In the lab, bulk CaF2 (Fm-3m) shows a smallest direct gap of 12.1 eV (far-UV reflectance). Calculations on the (311) surface of CaF2 [Fm-3m] (11.4 Å film) with HISS yield a calculated E_g (direct) of 8.547 eV. With hybrid DFT (HSE06), we obtain for the (101̄0) surface plane of BiCa [#194] (thickness t = 4.2 Å) (remark: doubtful) a calculated E_g (direct) of 0.793 eV.